Calculated properties

PBE+D3(BJ) predicts that hexagonal B4N3Sb (P-6m2) has a volume of 13 Å³/atom.
DFT (PBE) gives monoclinic PbCd3Se2Te2 (Pm) ((010)-plane biaxial strain: -2.4%) a volume of 34 Å³/atom.
r2SCAN meta-GGA predicts that tetragonal Sn2CGe (P-4m2) has a volume of 22 Å³/atom.
rigid-ion Morse (force field) predicts that monoclinic ordered Ge0.25Si0.75O2 (C2) ((001)-plane biaxial strain: +1.6%) has a volume of 15 Å³/atom.
PBE+D3(BJ) predicts that H2CdO2 (P-3m1) (-2.4% biaxial strain in the (0001) plane) has a volume of 10 Å³/atom. Experiment gives unstrained H2CdO2 (Cm) a volume of 9.85 Å³/atom (diffraction).
DFT-LDA predicts that tetragonal CaSn3Se2S2 (P4/mmm) ((001)-plane biaxial strain: +1%) has a volume of 25 Å³/atom.
DFT (PBEsol) gives monoclinic ordered Ga0.5In0.5N (Cm) a volume of 11 Å³/atom.
PET-OMat-S (machine-learned potential) predicts that Al2ZrO5 (Cmcm) (+1% biaxial strain in the (001) plane) has a volume of 12 Å³/atom.
MACE-MPA-0 (machine-learned potential) predicts that tetragonal La3Ti2RuO9 (P4/mmm) has a volume of 13 Å³/atom.
MACE-MPA-0 (machine-learned potential) predicts that monoclinic RuPdNi2Ge4 (Pm) ((100)-plane biaxial strain: +0.75%) has a volume of 15 Å³/atom.
DFT (PBEsol) gives HfZrO4 (Pmma) a volume of 21 Å³/atom.
DFT (PBE) predicts that Dy3Fe12Pd8Si6 (Fm-3m) has a volume of 15 Å³/atom.
DFT (PBE) gives monoclinic BAl2As2Sb (Cm) a volume of 22 Å³/atom.
DFT (PBE) predicts that Hg4SeTe3 (P-43m) has a volume of 35 Å³/atom.
PET-OMAD-S+D3(BJ) (machine-learned potential) predicts that Mg2InAl3O8 (Cm) (-1.6% biaxial strain in the (100) plane) has a volume of 10 Å³/atom.
PBE+D3(BJ) predicts that orthorhombic GaAl3B4N8 (Pmm2) has a volume of 11 Å³/atom.